Simulation summary

CdGa2Se4 (P-42m) was studied in DFT-PBEsol, where its volume per atom equals 25.3 Å³/atom. When CdGa2Se4 (I-4) is measured, the volume is 25.28 Å³/atom (diffraction).

ScZn3 (P6_3/mmc) was studied in AM05, where its volume per atom equals 15.6 Å³/atom.

Within BEEF-vdW, Ta3Rh5 (Cmmm) ((001) biaxial strain, ε = +1.6%) is found to have a volume per atom of 15.8 Å³/atom.

Within r2SCAN+rVV10, Ni2Al (Cmc2_1) is found to have a volume per atom of 11.5 Å³/atom.

Within AM05, GaAl3N3As (Pm) (+1.6% uniaxial deformation along [100]) is found to have a volume per atom of 13.3 Å³/atom.

Sc2RhPt (P4/mmm) was studied in DFT-r2SCAN, where its volume per atom equals 17.1 Å³/atom.

Within DFT (LDA), ordered Cs0.5RbNa1.5As (R-3m) is found to have a volume per atom of 34.5 Å³/atom.

Within DFT-r2SCAN, HfTiSi2S8 (I-4m2) (-0.75% uniaxial strain along [100]) is found to have a volume per atom of 20.0 Å³/atom.

Within r2SCAN+rVV10, NbPO5 (P4/nmm) is found to have a volume per atom of 12.0 Å³/atom. When NbPO5 (P4/n) is measured, the volume is 11.97 Å³/atom (diffraction).

TiO2(H) was studied in DFT-PBEsol, where its volume per atom equals 12.7 Å³/atom. As measured, TiO2 (P42/mnm) has a volume of 10.39 Å³/atom (300 K, diffraction).

Within DFT-PBEsol, In3P2As (P-3m1) (-1% uniaxial deformation along [0001]) is found to have a volume per atom of 21.0 Å³/atom.

Within BEEF-vdW, ordered Ba0.5Sr0.5Pd2Sn2 (P-1) is found to have a volume per atom of 25.8 Å³/atom.

Li2CaPbBr6 (R3) was studied in PET-OMAD-S (machine-learned potential), where its volume per atom equals 27.8 Å³/atom.

Ru2Ge (Immm) was studied in DFT-HSE06, where its volume per atom equals 14.1 Å³/atom.

Within DFT-r2SCAN, Hf2GaSb3 (P-4m2) (at 1.5 GPa) is found to have a volume per atom of 21.8 Å³/atom.

WO2Cl2 (Cmcm) was studied in SCAN+rVV10, where its volume per atom equals 20.4 Å³/atom.

Al3B2As5 (Imm2) was studied in DFT-r2SCAN, where its volume per atom equals 18.9 Å³/atom.

Within vdW-DF-C09, Lu2CuAu (Fm-3m) is found to have a volume per atom of 19.8 Å³/atom.

ordered Ga0.5Al0.5N (P4/mmm) ((100) biaxial strain, ε = -2%) was studied in PET-MAD-S 1.6 (machine-learned potential), where its volume per atom equals 8.5 Å³/atom.

Within vdW-DF2, NaLuRuH6 (F-43m) is found to have a volume per atom of 9.7 Å³/atom.

SbOF (R-3m) was studied in N12, where its volume per atom equals 15.4 Å³/atom. Measurements on SbOF (Pnma) find a volume of 16.62 Å³/atom (diffraction).

Na3VS2Se2 (Cmm2) was studied in DFT-r2SCAN, where its volume per atom equals 41.4 Å³/atom.

Within PET-OMat-S (machine-learned potential), TiCoGe (P-62m) is found to have a volume per atom of 13.8 Å³/atom.

Within DFT-HSE06, CaHgO2 (R-3m) (+1.5% uniaxial deformation along [11-20]) is found to have a volume per atom of 17.8 Å³/atom.